{"formula": "Al2 B3 N5", "sg": "I-4m2", "xc": "DD-PBE0", "calculated smallest direct gap [eV]": 5.150}
{"formula": "K2 Pb2 S3", "sg": "C2/m", "xc": "DFT-HSE06", "calculated smallest direct gap [eV]": 2.030}
{"formula": "Al2 In5 P7", "sg": "R3m", "xc": "CAM-B3LYP", "calculated smallest direct gap [eV]": 4.377}
{"formula": "Al1 Ga3 N3 P1", "sg": "Pm", "case": "+1.6% axial strain along [100] at fixed cross-section", "xc": "HISS", "calculated smallest direct gap [eV]": 1.266, "energy relative to the unstrained cell [meV/atom]": 3.593, "uniaxial stress, positive in tension [GPa]": 5.562}
{"formula": "ordered Mg₀.₂₅Cd₀.₇₅Se₀.₇₅Te₀.₂₅", "sg": "P3m1", "case": "at the lattice parameters of MgZn₃Se₃Te", "xc": "GW (G0W0 from r2SCAN)", "calculated smallest direct gap [eV]": 1.634}
{"formula": "Na1 Se1 Te1 Y1", "sg": "I2₁2₁2₁", "case": "(001) in-plane biaxial strain of +0.8%", "xc": "DFT-HSE06", "calculated smallest direct gap [eV]": 3.124}
{"formula": "ordered Ga₀.₇₅Al₀.₂₅P₀.₇₅As₀.₂₅", "sg": "R3m", "xc": "DFT-HSE06", "calculated smallest direct gap [eV]": 2.353}
{"formula": "MgGeO₃ ilmenite", "case": "uniaxial strain ε = -0.5% along [0001]", "xc": "PBEsol+D3(BJ)", "calculated smallest direct gap [eV]": 4.047, "lab value": "unstrained MgGeO3 (Pbca): optical gap 5.68 eV (polycrystal, 295 K, diffuse reflectance)"}
{"formula": "Cl2 Cs2 F4 Pt1", "sg": "I4/mmm", "xc": "DFT-HSE06", "calculated smallest direct gap [eV]": 3.582}
{"formula": "ordered HgS₀.₇₅Te₀.₂₅", "sg": "Amm2", "xc": "r2SCAN+D3(BJ)+SOC", "remark": "doubtful: the gap is so narrow that the bands may be crossed or inverted", "calculated smallest direct gap [eV]": 0.052}
{"formula": "Cl2 I4 K2 Ti1", "sg": "C2/m", "case": "at the lattice parameters of K₂HfCl₂I₄", "xc": "DFT-HSE06", "calculated smallest direct gap [eV]": 1.901}
{"formula": "BeCd3S2Se2", "sg": "R3m", "case": "on the lattice of BeZn3S2Se2", "xc": "DD-r2SCANH", "calculated smallest direct gap [eV]": 2.955}